DFT results

formula; space group; system; theory; remark; result; experiment
Hf3RhCo2Al3; P-62m; -; HSE06; -; density of states within about 0.2 eV of the Fermi level 0.467 states/eV per atom; -
wolframite-type scandium tantalate; -; Au dopant on a Sc site, 1 out of 4; HSE06; -; substitution energy 11.69 eV; -
Nb2Ni; P4/nmm; -; LDA; -; density of states within about 0.4 eV of the Fermi level 0.926 states/eV per atom; -
NaCl-type gallium telluride; -; Cd dopant on a Ga site, 1 out of 16; LDA; doubtful: it includes the strain energy of another functional's geometry; substitution energy -0.08 eV; -
WMo5N3; P3m1; neutral Mo vacancy (site 1 of 5), 36-atom cell, from the pure elements; PET-OMAD-S (machine-learned potential); -; defect formation energy 2.81 eV; -
In2GeSTe2(11-20) slab; P3m1; 6.2 Å thick film; PBEsol; -; ionization potential 4.31 eV; -
YAu3Ga2(1 0 0) slab; C2/m; 22.9 Å thick film; HSE06; -; work function 4.47 eV; -
Mg2Zn2S3Te; P3m1; neutral F interstitial, 32-atom cell, from the pure elements; HSE06; doubtful: it includes the strain energy of another functional's geometry; defect formation energy -3.52 eV; -
La3MoO6; R-3; neutral vacancy on the O sublattice (next to 1 Mo), 40-atom simulation cell, with respect to the elemental phases; HSE06; not the ground state; defect formation energy 6.01 eV; -
In2ZrCl6(0 0 1) slab; C2/m; 11.5 Å thick film; PBEsol; -; electron affinity 4.21 eV; -
LaSc3I4Br4; Cm; -; r²SCAN+D3(BJ)-ATM; doubtful: the cell and its end members may not have kept one structure; energy of mixing from ScIBr and LaIBr in the P21/m structure 24.16 meV/atom; -
AgZn2AlSe4; I-42m; -; PBEsol; -; "hole mass (harmonic mean over directions) 0.270 m_e; shear modulus (Hill average) 23.54 GPa; Young's modulus (Hill average) 62.87 GPa; elastic constant C11 83.95 GPa; elastic constant C12 53.46 GPa"; -
Cs2KRhCl6; Fm-3m; neutral vacancy on the Cl sublattice, supercell of 40 atoms; DD-RSH-CAM; -; "calculated widest gap near the Fermi level 4.905 eV; calculated gap between filled and empty levels 4.905 eV; net spin moment of the cell 1 μB; largest spin moment on one atom 0.855 μB"; -
YAu2; I4/mmm; -; LDA; -; "density of states within about 0.2 eV of the Fermi level 0.376 states/eV per atom; mean Fermi velocity 6.364 10⁵ m/s"; -
Li2ZnGeS4; C2; -; HSE06; -; calculated band gap 3.89 eV; Li2ZnGeS4 (β, monoclinic, Pc): band gap = 3.49 eV
Ba4AgAuO6; Cmcm; P dopant on an O site (site 3 of 3), 1 out of 12; vdW-DF-cx; doubtful: it includes the strain energy of another functional's geometry; substitution energy 4.66 eV; -
YFe6Si6(10-11) slab; P6/mmm; 3.7 Å thick film; r²SCAN+rVV10; doubtful: it includes the strain energy of another functional's geometry; surface energy 2.11 J/m²; -
MgY3Pd2CuAl2; Amm2; (010) surface, 18.5 Å film; vdW-DF-C09; doubtful: it includes the strain energy of another functional's geometry; surface energy 1.80 J/m²; -
CaLaRu2Sn2; P4mm; Ga dopant on a Sn site (site 2 of 2), 1 out of 8; HSE06; doubtful: it includes the strain energy of another functional's geometry; substitution energy 0.06 eV; -
K2NiF4-type Ca2SiO4; I4/mmm; (100) surface, 5.3 Å film; r2SCAN; -; calculated band gap 2.57 eV; -
triclinic silver dimolybdate; -; Mn dopant on an Ag site (5-fold site), 1 out of 8; HSE06; doubtful: the moment doesn't fit the electron count, so bands are partly filled on this k-mesh; "calculated widest gap near the Fermi level 2.129 eV; calculated gap between filled and empty levels 0.000 eV; net spin moment of the cell 5 μB; largest spin moment on one atom 4.517 μB"; undoped Ag2Mo2O7 (P-1): band gap = 2.63 eV (diffuse reflectance)
CdGa2Se2Te2; C2; Sb dopant on a Te site, 1 out of 10; GW (G0W0 from r²SCAN); -; "calculated widest gap near the Fermi level 0.910 eV; calculated gap between filled and empty levels 0.910 eV"; -
ordered Sn0.25Ge0.25Si0.5O2; P2; Bi dopant on a Sn site, 1 out of 4; HSE06; -; "lattice constant a 4.352 Å; lattice constant b 5.271 Å; lattice constant c 4.776 Å; mean distance from the doped site to its 6 nearest neighbours 2.140 Å; change in volume per atom 1.694 %"; -
Cs2PtIClBr2; Pm; -; r2SCAN; -; bulk modulus 9 GPa; -
Ca4IrO6; R-3c; F dopant on an O site, 1 out of 24; PBEsol; -; "net spin moment of the cell 3 μB; largest spin moment on one atom 0.425 μB"; -
LaScCu4; P6/mmm; neutral antisite Sc on the La sublattice, supercell of 24 atoms; r2SCAN; -; "mean outward shift of the defect site's first shell of neighbours -0.065 Å; largest shift of a host atom 0.110 Å"; -
ordered BiSb2O4Br0.5Cl0.5; I4/mmm; -; SevenNet-0 (machine-learned potential); -; volume 17.2 Å³ per atom; -
La2Pt4Ga3Al; P-4m2; neutral Pt-on-Ga antisite (4-fold site), 30-atom cell, from the pure elements; r2SCAN; -; defect formation energy 0.53 eV; -
Ti2Ag; P2/m; -; PBEsol; doubtful; net moment 0.21 μB per atom; -
CaPtPdGa2(1 0 0) slab; P4/nmm; 8.2 Å thick film; PBEsol; -; density of states within about 0.2 eV of the Fermi level 0.450 states/eV per atom; -
Cs2Rb2OAt2; I4/mmm; -; HSE06; -; "calculated smallest direct gap 2.022 eV; hole mass (harmonic mean over directions) 1.621 m_e"; -
Cr3Si4; I4/mmm; -; PBEsol; -; lowest optical phonon at the zone centre (negative if imaginary) 193.6 cm⁻¹; -